Formula, Space group, Method, Result, experiment
Ba1 O6 Os1 Te1, P312, r2SCAN shifted to the HSE06 gap, n(E ⊥ c) at 589 nm 1.97; RI at 589 nm (along c) 1.99, -
N8 Pm3 Sm5, R-3m, r2SCAN shifted to the HSE06 gap, n(E ⊥ c) at 589 nm 2.73; RI at 589 nm (along c) 2.74, -
Br5 Ca2 Fr3 I2, I4/mmm, r2SCAN+rVV10 shifted to the HSE06 gap, n(E ⊥ c) at 589 nm 1.81; RI at 589 nm (along c) 1.83, -
Cr3 Cu2 S8 Ta1, Pmna, r2SCAN shifted to the HSE06 gap, refractive index for 589 nm light polarised parallel to the a-axis 3.81; refractive index n along [010] at λ = 589 nm 3.85; RI at 589 nm (along c) 3.60, -
Al2 As1 Bi1, I-42d, r2SCAN+rVV10 shifted to the HSE06 gap, n(E ⊥ c) at 589 nm 3.96; RI at 589 nm (along c) 3.97, -
LaMgReO6, P312, r2SCAN shifted to the HSE06 gap, n(E ⊥ c) at 589 nm 2.32; RI at 589 nm (along c) 2.35, -
K3 Pb2 Se6 U1, C2/m, r2SCAN+rVV10 shifted to the HSE06 gap, "n(589 nm, E ⊥ ab) 2.57; refractive index n along [010] at λ = 589 nm 3.11; refractive index for 589 nm light polarised parallel to the a-axis 3.16", -
F1 Mo1 O1, C2/m, r2SCAN+U+rVV10 shifted to the HSE06 gap, refractive index at 589 nm for light polarized almost perpendicular to the bc plane 2.03; refractive index at 10° from [001] at a wavelength of 589 nm 2.23; refractive index n along [010] at λ = 589 nm 2.28, -
Bi2 Na3 Pu1 S6, C2/m, r2SCAN shifted to the HSE06 gap, "n(589 nm, E ⊥ ab) 2.39; principal refractive index at 589 nm (37° from b) 2.58; real part of the refractive index at 589 nm with the electric field 37° off the a axis 2.59", -
AgPSe3F6, C2/m, r2SCAN+rVV10 shifted to the HSE06 gap, index of refraction at 589 nm almost perpendicular to the ab-plane 1.99; refractive index n along [010] at λ = 589 nm 2.09; real part of the refractive index at 589 nm with the electric field 6° off the a axis 2.21, -
Br8 Cu3 Ni1, C2/m, r2SCAN+U+rVV10 shifted to the HSE06 gap, refractive index at 589 nm for light polarized almost perpendicular to the bc plane 2.26; refractive index at 5° from [001] at a wavelength of 589 nm 3.12; principal refractive index at 589 nm (3° from b) 3.92, -
ferroelectric cesium dihydrogen phosphate, -, r2SCAN shifted to the HSE06 gap, "refractive index n along [010] at λ = 589 nm 1.53; n(589 nm, E ⊥ ab) 1.54; refractive index for 589 nm light polarised parallel to the a-axis 1.55", "CsH2PO4 (P21/m): refractive index 1.508 (at 589 nm, least principal value, optical microscopy)"
F6 V1 Zn1, P-1, r2SCAN+U shifted to the HSE06 gap, principal refractive index at 589 nm (56° from b) 1.62; real part of the refractive index at 589 nm with the electric field 20° off the a axis 1.65; refractive index at 58° from [001] at a wavelength of 589 nm 1.65, -
Au1 S1 Sr1 Te2 Y1, Cmcm, r2SCAN+rVV10 shifted to the HSE06 gap, refractive index for 589 nm light polarised parallel to the a-axis 3.48; refractive index n along [010] at λ = 589 nm 3.55; RI at 589 nm (along c) 3.24, -
Dy1 K2 Sb1 Te4, P2/m, r2SCAN+rVV10 shifted to the HSE06 gap, index of refraction at 589 nm almost perpendicular to the ab-plane 3.17; real part of the refractive index at 589 nm with the electric field 3° off the a axis 4.29; refractive index n along [010] at λ = 589 nm 4.38, -
Cs1 F6 Rh1 Zn1, Imma, r2SCAN shifted to the HSE06 gap, refractive index for 589 nm light polarised parallel to the a-axis 1.68; refractive index n along [010] at λ = 589 nm 1.63; RI at 589 nm (along c) 1.62, -
Cd2 O6 Sc1 Ta1, P21/c, r2SCAN shifted to the HSE06 gap, refractive index at 48° from [001] at a wavelength of 589 nm 2.18; refractive index n along [010] at λ = 589 nm 2.20; real part of the refractive index at 589 nm with the electric field 14° off the a axis 2.21, -
Br1 Cl2 Li6 N1, C2/m, r2SCAN shifted to the HSE06 gap, refractive index at 20° from [001] at a wavelength of 589 nm 1.77; refractive index n along [010] at λ = 589 nm 1.81; real part of the refractive index at 589 nm with the electric field 14° off the a axis 1.81, -
Ca1 Li2 O7 Ta2, Cmcm, r2SCAN shifted to the HSE06 gap, refractive index for 589 nm light polarised parallel to the a-axis 2.06; refractive index n along [010] at λ = 589 nm 2.03; RI at 589 nm (along c) 2.03, -
F6 Fr1 Os1, R-3m, r2SCAN shifted to the HSE06 gap, n(E ⊥ c) at 589 nm 1.58; RI at 589 nm (along c) 1.59, -
La1 Sb1 Sr1 Te1, R3m, r2SCAN+rVV10 shifted to the HSE06 gap, n(E ⊥ c) at 589 nm 3.56; RI at 589 nm (along c) 3.44, -
BaBeTh2N4, Cmcm, r2SCAN shifted to the HSE06 gap, refractive index for 589 nm light polarised parallel to the a-axis 2.77; refractive index n along [010] at λ = 589 nm 2.69; RI at 589 nm (along c) 2.65, -
Li4 Sm3 Tb1 Te8, R-3m, r2SCAN+rVV10 shifted to the HSE06 gap, n(E ⊥ c) at 589 nm 3.35; RI at 589 nm (along c) 3.09, -
Rb2OsO2Br4, I4/mmm, r2SCAN+rVV10 shifted to the HSE06 gap, n(E ⊥ c) at 589 nm 2.02; RI at 589 nm (along c) 2.12, -
Ho2 O4 S1 Si1, Pbcm, r2SCAN shifted to the HSE06 gap, refractive index for 589 nm light polarised parallel to the a-axis 2.10; refractive index n along [010] at λ = 589 nm 2.12; RI at 589 nm (along c) 2.10, -
Al6 B8 Eu1 O24 Y1, C2, r2SCAN shifted to the HSE06 gap, refractive index at 16° from [001] at a wavelength of 589 nm 1.67; refractive index n along [010] at λ = 589 nm 1.78; real part of the refractive index at 589 nm with the electric field 29° off the a axis 1.79, -
C3H6N8O, P21/c, r2SCAN+rVV10 shifted to the HSE06 gap, refractive index at 5° from [001] at a wavelength of 589 nm 1.49; refractive index n along [010] at λ = 589 nm 1.91; refractive index at 589 nm for light polarized almost perpendicular to the bc plane 1.97, -
Cl8 Na2 Pa1 Pb1, P2/m, r2SCAN+rVV10 shifted to the HSE06 gap, real part of the refractive index at 589 nm with the electric field 37° off the a axis 1.70; refractive index n along [010] at λ = 589 nm 1.76; refractive index at 39° from [001] at a wavelength of 589 nm 1.78, -
Ir(HF2)F4, C2/m, r2SCAN+rVV10 shifted to the HSE06 gap, refractive index at 19° from [001] at a wavelength of 589 nm 1.57; refractive index n along [010] at λ = 589 nm 1.82; real part of the refractive index at 589 nm with the electric field 47° off the a axis 1.86, -
Sc2SiO5, I41/amd, r2SCAN shifted to the HSE06 gap, n(E ⊥ c) at 589 nm 1.85; RI at 589 nm (along c) 1.79, "Sc2SiO5 (monoclinic C2/c): refractive index 1.86 (single crystal, greatest principal value)"
Au1 Cl1 F3 P1, Pnma, r2SCAN+rVV10 shifted to the HSE06 gap, refractive index for 589 nm light polarised parallel to the a-axis 1.92; refractive index n along [010] at λ = 589 nm 1.91; RI at 589 nm (along c) 1.85, -
HgBr (mercurous bromide), I4/mmm, r2SCAN+rVV10 shifted to the HSE06 gap, n(E ⊥ c) at 589 nm 2.27; RI at 589 nm (along c) 3.13, "refractive index 2.1273 (at 632.8 nm, in the basal plane, Brewster angle), refractive index 2.9818 (at 632.8 nm, along c, Brewster angle)"